{"formula": "ScTi2B4C (01-15) surface", "sg": "R-3m", "xc": "r2SCAN", "vacuum work function [eV]": 3.84}
{"formula": "InSnBi", "sg": "R3m", "xc": "r2SCAN+rVV10", "formation enthalpy [eV atom⁻¹]": 0.05}
{"formula": "Li3BaYMg2Sb4", "sg": "P3m1", "xc": "HSE06", "theoretical energy band gap [eV]": 0.73}
{"formula": "NiO", "sg": "Fm-3m", "case": "start: HSE06", "experiment": "band gap 4.3 eV (rocksalt (cubic))", "xc": "G0W0 from HSE06", "G0W0 quasiparticle band gap with an HSE06 starting point [eV]": 5.00, "smallest same-spin direct gap from G0W0 on top of HSE06 [eV]": 5.38, "exchange splitting of the conduction band minimum from G0W0 on top of HSE06 [eV]": 0.00, "valence band edge spin splitting (HSE06+G0W0) [eV]": 0.00}
{"formula": "HfSnSe4", "sg": "P4122", "case": "temperature: 300", "xc": "Boltzmann equation in PET-MAD, on a structure that the potential relaxed and DFT didn't", "off-diagonal share of the lattice thermal conductivity at 300 K in an MLIP-based BTE calculation [%]": 8.00, "four-phonon scattering rate normalized to the total rate for heat-carrying phonons at 300 K (BTE with MLP force constants) [%]": 6.0, "Λ at κ_cum/κL = 0.5 (MLP-based phonon BTE, 300 K) [nm]": 95.1, "lattice thermal conductivity along the a axis at 300 K from the Boltzmann transport equation with a machine learning interatomic potential [W m⁻¹ K⁻¹]": 2.06, "b-axis lattice thermal conductivity at 300 K (machine-learned interatomic potential, phonon BTE) [W m⁻¹ K⁻¹]": 2.06, "κph ∥ c (300 K, BTE, ML potential) [W m⁻¹ K⁻¹]": 2.77}
{"formula": "Li2ThAs2", "sg": "P-3m1", "xc": "r2SCAN", "formation enthalpy [eV atom⁻¹]": -1.21}
{"formula": "ThCu2Si2 (116) surface", "sg": "I4/mmm", "xc": "r2SCAN", "vacuum work function [eV]": 3.90}
{"formula": "RbTlCu2O2", "sg": "P-4m2", "case": "temperature: 300", "xc": "r2SCAN+U", "largest eigenvalue of κ_lat (r2SCAN+U, phonon BTE, T = 300 K) [W m⁻¹ K⁻¹]": 0.86, "average κL at 300 K without isotope scattering (r2SCAN+U, phonon BTE) [W m⁻¹ K⁻¹]": 0.84, "relative weight of four-phonon processes in the scattering of heat-conducting phonons at 300 K (r2SCAN+U Boltzmann transport) [%]": 14.8, "phonon mean free path at 50% cumulative lattice thermal conductivity at 300 K (BTE, r2SCAN+U) [nm]": 7.5, "κL along a at 300 K (BTE, r2SCAN+U) [W m⁻¹ K⁻¹]": 0.86, "r2SCAN+U phonon thermal conductivity in the b direction at 300 K from the Boltzmann transport equation [W m⁻¹ K⁻¹]": 0.86}
{"formula": "GaSbSeS2", "sg": "Cmc21", "xc": "rev-vdW-DF2", "average volume per atom [A^3/atom]": 25.2}
{"formula": "calcium-ferrite-type CaGa2O4", "xc": "HSE06", "formation enthalpy [eV atom⁻¹]": -2.28}
{"formula": "Fe5Si3", "sg": "Cmmm", "experiment": "Fe5Si3 (D8_8 (Mn5Si3 type), P63/mcm): ordered moment 1.05 μB (for Fe, 0 K, 4d site); Fe5Si3 (P63/mcm): saturation magnetisation 0.75 T", "xc": "revTPSS", "largest atomic magnetic moment [μ_B]": 2.60, "magnetization [T]": 0.57, "magnitude of the spin polarization at the Fermi level [%]": 95, "energy of the lowest non-ferromagnetic order relative to the ferromagnetic state [meV per magnetic atom]": 26}
{"formula": "K2HfSi3O9·H2O", "sg": "P212121", "xc": "r2SCAN, averaged at 300 K, over all directions", "direction-averaged hole mass [m0]": 9.34}
{"formula": "wurtzite BAs", "sg": "P63mc", "case": "temperature: 300", "experiment": "BAs (zincblende, F-43m): thermal conductivity 1300 W/(m K) (single crystal, 298 K, nearly defect-free)", "xc": "r2SCAN+rVV10", "maximum directional lattice thermal conductivity at 300 K from the Boltzmann transport equation with r2SCAN [W m⁻¹ K⁻¹]": 1161.07, "isotopically pure average lattice thermal conductivity at 300 K (r2SCAN, BTE) [W m⁻¹ K⁻¹]": 1226.43, "four-phonon scattering rate of heat-carrying phonons normalized to their total rate at 300 K (Boltzmann equation, r2SCAN functional) [%]": 24.2, "κ-weighted median phonon MFP (r2SCAN, BTE, 300 K) [nm]": 1020.4, "a-axis lattice thermal conductivity at 300 K (r2SCAN, phonon BTE) [W m⁻¹ K⁻¹]": 1161.07, "κL along b at 300 K (r2SCAN, phonon BTE) [W m⁻¹ K⁻¹]": 1161.07}
{"formula": "V5Ga2C3", "sg": "R-3m", "case": "(01-18) surface", "xc": "r2SCAN", "E_surf [J/m2]": 2.31}
{"formula": "Sc5HfTi2N8", "sg": "C2/m", "xc": "r2SCAN, for the best-conducting or the mean polarisation", "lowest plasmon energy ħω_p (highest-conductivity or averaged polarization) [eV]": 1.91}
{"formula": "HfZrCu2", "sg": "P1", "xc": "r2SCAN, quasi-harmonic to first order", "direction-averaged linear expansion coefficient αL(300 K) computed with the r2SCAN functional [10⁻⁶/K]": 10.6, "average linear thermal expansion coefficient from 300 to 1000 K calculated with r2SCAN [10⁻⁶/K]": 11.2, "average Grüneisen parameter at 300 K (r2SCAN)": 1.73, "r2SCAN thermal pressure coefficient at 300 K [MPa/K]": 4.13}
{"formula": "Ba3BiFeTi3O12", "sg": "R3m", "xc": "r2SCAN+U", "average volume per atom [A^3/atom]": 13.0}
{"formula": "Ag2Ba3Te7", "sg": "P63/mcm", "case": "temperature: 300", "xc": "Boltzmann equation in PET-MAD, on a structure that the potential relaxed and DFT didn't", "isotropic average of the lattice thermal conductivity κl at 300 K from MLP-based BTE calculations [W m⁻¹ K⁻¹]": 0.43, "lattice thermal conductivity (LTC) along the highest-LTC direction, MLFF-based BTE, 300 K [W m⁻¹ K⁻¹]": 0.59, "lowest directional lattice thermal conductivity at 300 K from the Boltzmann transport equation with a machine-learning interatomic potential [W m⁻¹ K⁻¹]": 0.36, "highest-to-lowest directional ratio of lattice thermal conductivity κl at 300 K obtained by solving the BTE with a machine learning potential (MLP)": 1.66, "directionally averaged lattice thermal conductivity κL of the isotopically pure crystal at 300 K from the phonon BTE with an ML potential [W m⁻¹ K⁻¹]": 0.44, "average phonon linewidth as a percentage of frequency at 300 K from a BTE calculation with a machine learning potential (MLP) [%]": 5.09}
{"formula": "Ni2Nb3SbO12", "sg": "Cmm2", "xc": "r2SCAN+U", "D_calc [g/cm3]": 5.78, "energy relative to competing phases [meV/atom]": 30}
{"formula": "ZrNbC2", "sg": "P-3m1", "xc": "r2SCAN", "D_calc [g/cm3]": 7.13, "energy relative to competing phases [meV/atom]": 27, "E_coh per atom [eV atom⁻¹]": 7.66, "Fermi-level density of states [per eV per atom]": 0.23}
{"formula": "Y2ZrO5", "sg": "Cmcm", "case": "temperature: 300", "xc": "r2SCAN", "maximum directional lattice thermal conductivity at 300 K from the Boltzmann transport equation with r2SCAN [W m⁻¹ K⁻¹]": 13.53, "isotopically pure average lattice thermal conductivity at 300 K (r2SCAN, BTE) [W m⁻¹ K⁻¹]": 11.33, "four-phonon scattering rate of heat-carrying phonons normalized to their total rate at 300 K (Boltzmann equation, r2SCAN functional) [%]": 6.1, "κ-weighted median phonon MFP (r2SCAN, BTE, 300 K) [nm]": 57.5, "a-axis lattice thermal conductivity at 300 K (r2SCAN, phonon BTE) [W m⁻¹ K⁻¹]": 11.77, "κL along b at 300 K (r2SCAN, phonon BTE) [W m⁻¹ K⁻¹]": 8.57}
{"formula": "RbPbNb3WO12", "sg": "R3m", "xc": "r2SCAN, static, by perturbation theory", "powder-averaged static SHG coefficient [pm/V]": 17.74, "largest zero-frequency second-harmonic coefficient d for co-polarized fields [pm/V]": 22.92}
{"formula": "LuAlO3", "sg": "Pnma", "case": "temperature: 300", "experiment": "thermal conductivity 11 W/(m K) (perovskite, single crystal, 298 K, undoped, approximate average of literature data)", "xc": "Boltzmann equation in PET-MAD, on a structure that the potential relaxed and DFT didn't", "isotropic average of the lattice thermal conductivity κl at 300 K from MLP-based BTE calculations [W m⁻¹ K⁻¹]": 10.34, "lattice thermal conductivity (LTC) along the highest-LTC direction, MLFF-based BTE, 300 K [W m⁻¹ K⁻¹]": 11.33, "lowest directional lattice thermal conductivity at 300 K from the Boltzmann transport equation with a machine-learning interatomic potential [W m⁻¹ K⁻¹]": 9.30, "highest-to-lowest directional ratio of lattice thermal conductivity κl at 300 K obtained by solving the BTE with a machine learning potential (MLP)": 1.22, "directionally averaged lattice thermal conductivity κL of the isotopically pure crystal at 300 K from the phonon BTE with an ML potential [W m⁻¹ K⁻¹]": 10.34, "average phonon linewidth as a percentage of frequency at 300 K from a BTE calculation with a machine learning potential (MLP) [%]": 1.45}
{"formula": "ZrAuGa", "sg": "F-43m", "case": "temperature: 300", "xc": "derived from AMSET without the carriers' screening of phonons (r2SCAN's bands fitted to HSE06's, with spin-orbit coupling), and from the phonons' Boltzmann equation (r2SCAN)", "maximum p-type thermoelectric figure of merit at 900 K (κL scaled from 300 K)": 0.97}